First-principles data

compound  space group  functional  remark  calculated energy band gap [eV]  experiment
Bi₂OS₂  P4/nmm  rev-vdW-DF2  -  0.91  band gap = 0.99 eV (tetragonal layered, CeOBiS2 type, powder, diffuse reflectance)
CsSb₂  C2/m  HSE06  -  1.13  -
Cs2MgSi4  I222  HSE06  -  1.79  -
V₂Nb₂SrO₁₁  R3̄m  HSE06  -  3.58  V2Nb2SrO11 (Cm): band gap = 2.01 eV (powder, UV-vis diffuse reflectance)
HfSe₂O₆  C2/m  HSE06  -  5.31  -
MnRb₂O₃  C2/c  r²SCAN+U  -  2.65  -
Hg₃Na₂KSb₃  P6̄2m  HSEsol  -  0.00  -
HoO₂H  R3m  HSE06  4f levels left out  6.26  -